DFT results

Task: estimate the r2SCAN meta-GGA result for Fe3Sn (space group Pm-3m).
Answer: shear modulus G 66 GPa and Young modulus 171 GPa

Task: estimate the r2SCAN meta-GGA result for Na6Cu9(PO4)8 (space group P-1).
Answer: enthalpy of formation -1.91 eV/atom

Task: estimate the r2SCAN meta-GGA result for La2Rh3Ga (space group R-3m).
Answer: bulk modulus K 121 GPa

Task: estimate the r2SCAN+U result for FeRe3O12 (space group I2_13).
Answer: enthalpy of formation -1.77 eV/atom

Q: What does r2SCAN+rVV10 give for Cs2Sn2S5 (space group C2/c)?
A: The density is 3.99 g/cm^3, the E_compound − E_competing phases is 23 meV atom⁻¹ and the E_coh is 3.58 eV/atom.

Task: estimate the r2SCAN+U result for NiTeO4 (space group P-42_1m).
Answer: enthalpy of formation -1.20 eV/atom

Task: estimate the r2SCAN+rVV10 result for MnI2·2H2O (space group Cm).
Answer: V/N 18.0 Å³ per atom

Q: What does r2SCAN meta-GGA give for FeCoIr2 (space group P2/m)?
A: The magnetic moment is 0.00 Bohr magnetons per atom.

Q: What does DFT (PBE) give for Dy2PtAu3In2 (space group R3m)?
A: The shear modulus G is 18 GPa and the Young modulus is 51 GPa.

Task: estimate the r2SCAN+U result for FeMo2O4 (space group Cmcm).
Answer: magnetic moment 0.00 Bohr magnetons per atom

Task: estimate the r2SCAN+U result for LiCrF5 (space group C2/c).
Answer: enthalpy of formation -2.82 eV/atom

Q: What does r2SCAN+U give for ScMoF6 (space group R-3)?
A: The enthalpy of formation is -3.53 eV/atom.

Q: What does the learned potential PET-OMATPES give for Na2NiO2 (space group Immm)?
A: The relative energy ΔE of the lowest-energy competitor found (crystal = 0, both optimised only with a machine-learning force field) is -6 meV atom⁻¹.

Q: What does r2SCAN+rVV10 give for CsNaBiSb (space group P2_12_12_1)?
A: The calculated energy gap is 0.20 eV.

Task: estimate the r2SCAN meta-GGA result for ScV2Mn6Ge4 (space group P6/mmm).
Answer: largest local moment 2.57 μB, saturation magnetisation μ_0M_s 0.00 T and absolute DOS spin polarization at E_F 0.0 %

Task: estimate the r2SCAN+U result for FeScIrO6 (space group P312) (remark: the magnetic order is undecided).
Answer: largest local moment 3.94 μB and saturation magnetisation μ_0M_s 0.00 T

Task: estimate the DFT (PBE) result for lanthanum dibromide (LaBr2) (space group P6_3/mmc).
Answer: enthalpy of formation -1.81 eV/atom

Q: What does r2SCAN+U+rVV10 give for rubidium tetrachloroferrate(III) (RbFeCl4) (space group R-3m)?
A: The magnetic moment is 0.00 Bohr magnetons per atom.

Q: What does r2SCAN+rVV10 give for GdAlBr (space group P-3m1)?
A: The enthalpy of formation is -1.20 eV/atom.

Q: What does r2SCAN meta-GGA give for Co2Ag15O3 (space group P-3m1)?
A: The magnetic moment is 0.03 Bohr magnetons per atom.

As measured, YCo3B2 (P6/mmm) has a volume of 11.11 Å³/atom (diffraction).
Task: estimate the DFT (PBE) result for YCo3B2 (space group P6/mmm).
Answer: V/N 10.9 Å³ per atom

Task: estimate the HSE06 hybrid DFT result for Be4BP (space group I4_1/amd).
Answer: calculated energy gap 0.13 eV

In experiments on Rb2BaMo2O8 (R-3m), the optical gap is 4.4 eV (UV/Vis-NIR absorption edge).
Q: What does HSE06 hybrid DFT give for Rb2BaMo2O8 (space group R-3m)?
A: The calculated energy gap is 6.03 eV.

Measurements on LiB3O5 (orthorhombic, Pna21) find a formation enthalpy of -2335.9 kJ/mol (298 K).
Task: estimate the r2SCAN meta-GGA result for lithium triborate (LiB3O5) (space group P2_1).
Answer: enthalpy of formation -2.51 eV/atom

Task: estimate the r2SCAN meta-GGA result for K2MgPuO6 (space group Fm-3m).
Answer: enthalpy of formation -2.24 eV/atom

Q: What does r2SCAN meta-GGA give for SrMnN (space group P4_2/mmc)?
A: The V/N is 18.6 Å³ per atom.

Task: estimate the HSE06 hybrid DFT result for K2WBr6 (space group I4/m).
Answer: calculated direct band gap 1.28 eV

In the lab, Co2Ge3O8 (ordered spinel, P4332) shows a density of 5.51 g/cm³ (X-ray density).
Task: estimate the r2SCAN+U result for Co2Ge3O8 (space group R-3m).
Answer: density 5.53 g/cm^3 and E_compound − E_competing phases 96 meV atom⁻¹

Task: estimate the r2SCAN meta-GGA result for Cd(AsF6)F (space group Pmma) (spin-paired calculation).
Answer: V/N 15.1 Å³ per atom

Q: What does G0W0@r2SCAN give for LiAuI3Br (space group Pc) (start: r²SCAN)?
A: The smallest direct quasiparticle gap from G0W0 on top of r2SCAN is 1.73 eV and the ΔE_g (direct minus fundamental, G0W0 from r²SCAN) is 0.18 eV.

Q: What does r2SCAN meta-GGA give for NaGaH2 (space group Pnma)?
A: The H2 release energy is 0.29 eV per molecule and the mass loss as H2 in the first decomposition step is 1.33 %.

Task: estimate the the learned potential PET-OMATPES, at its own relaxed structure and not DFT's result for Ca7Ni8Zn14 (space group Fm-3m).
Answer: volume after relaxation with a machine learning potential 17.34 Å³ per atom, MLIP formation energy (MLIP-relaxed structures) -0.236 eV/atom and machine-learned force field energy above the hull of competing phases at MLFF-optimised geometries 61 meV atom⁻¹